Computed values

[DFT-PBE] In₂AlPAs₂ in #44: effective mass of electrons = 0.04 m₀
[revTPSS] rock-salt PbSe in #225: mean atomic volume = 29.0 Å^3/atom [observed: volume 28.45 Å³/atom (120 K, diffraction)]
[MACE-MPA-0+D3(BJ) (machine-learned potential)] Pb₃SnTi₂O₉ in #8 (remark: without LO-TO splitting): top zone-centre optical mode = 779 cm⁻¹
[DFT-PBE] ordered CdSe₀.₅Te₀.₅ in #156, +3% biaxial strain parallel to (0001): unit-cell edge length a = 4.668 Å, unit-cell edge length c = 7.248 Å, theoretical density = 5.237 g/cc, mean nearest-neighbor separation = 2.760 Å, shortest bond length from Cd to its first coordination sphere = 2.694 Å, maximum first-shell bond length around cadmium = 2.875 Å